Q: What does PBE0@PBE give for monoclinic Ga$_3$PAs$_2$ [Cc, #9]?
A: The computed smallest direct gap is 2.374 eV.

Q: What does PBE+D3(BJ) give for monoclinic ZnLi$_2$GeO$_4$ [C2/m, #12]?
A: The computed smallest direct gap is 2.653 eV.

Q: What does r²SCAN+rVV10 give for tetragonal Ti$_2$CaPbO$_6$ [P4/mmm, #123]?
A: The computed smallest direct gap is 2.490 eV.

Task: estimate the PBE0@PBE result for orthorhombic HfZrSrBaO$_6$ [Pmmm, #47] (P = 10 GPa).
Answer: computed smallest direct gap 6.143 eV

Task: estimate the B3PW91 result for orthorhombic SiGe [Imm2, #44] ((001)-plane biaxial strain: +1%).
Answer: computed smallest direct gap 1.139 eV

Task: estimate the PBE result for PbSnSTe [R3m].
Answer: computed smallest direct gap 0.262 eV

Q: What does HSE06@PBE give for rhombohedral TaInK$_4$Cl$_{12}$ [R-3m, #166] ((0001)-plane biaxial strain: +1.5%)?
A: The computed smallest direct gap is 3.340 eV.

Q: What does HSEsol give for a 2D slab of RbI?
A: The computed smallest direct gap is 4.965 eV.

Q: What does HSEsol give for orthorhombic Ti$_3$HfO$_8$ [Pmmm, #47]?
A: The computed smallest direct gap is 3.263 eV.

Task: estimate the HSE06@PBE result for alpha-cristobalite SiO$_2$ [P4$_1$2$_1$2, #92] (-2% [001] uniaxial strain).
Answer: computed smallest direct gap 7.439 eV
When unstrained SiO2 (P42/mnm) is measured, the optical gap is 8.75 eV (single crystal, 290 K, optical absorption threshold).

Task: estimate the PW91 result for a 2D slab of MoWS$_4$.
Answer: computed smallest direct gap 1.710 eV

Task: estimate the HSE06@PBE result for a sheet of WMoSe4 (+3% biaxial strain in its plane).
Answer: computed smallest direct gap 1.835 eV

Task: estimate the HSE06@PBE result for a 2D slab of ReWNbS$_6$ (both in-plane lattice constants changed by +3.6%).
Answer: computed smallest direct gap 1.611 eV

Q: What does GW (G0W0@PBE) give for monoclinic PtTiS$_2$Se$_2$ [Pm, #6]?
A: The computed smallest direct gap is 1.148 eV.

Task: estimate the GW (G0W0@PBE) result for tetragonal Ti$_2$SrGeO$_6$ [P4/mmm, #123].
Answer: computed smallest direct gap 3.537 eV

Q: What does r2SCAN give for a sheet of SnZnS2?
A: The computed smallest direct gap is 2.300 eV.

Task: estimate the PBEsol result for trigonal NaAsSeTe [P3m1, #156].
Answer: computed smallest direct gap 0.663 eV

Q: What does HSE06 give for InGa2PAs2 [P3m1]?
A: The computed smallest direct gap is 0.563 eV.

Task: estimate the RPBE result for a 2D slab of Bi$_2$SeTe$_2$.
Answer: computed smallest direct gap 1.256 eV

Q: What does HSE06@PBE give for Al3P2N [Cmc21]?
A: The computed smallest direct gap is 2.883 eV.

Q: What does GW (G0W0@PBE) give for trigonal Al$_2$GaAs$_3$ [P3m1, #156] (lattice parameters set to GaAl$_2$P$_3$ values)?
A: The computed smallest direct gap is 2.590 eV.

Task: estimate the PBE0@PBE result for monoclinic SnSiS$_4$ [P2/m, #10].
Answer: computed smallest direct gap 2.545 eV

Task: estimate the PBE result for SnSiO4 [Cmmm] (-1% biaxial strain in the (010) plane).
Answer: computed smallest direct gap 2.357 eV

Q: What does PBEsol give for cubic TiAlPbLaO$_6$ [F-43m, #216] (+2% [001] uniaxial strain)?
A: The computed smallest direct gap is 2.644 eV.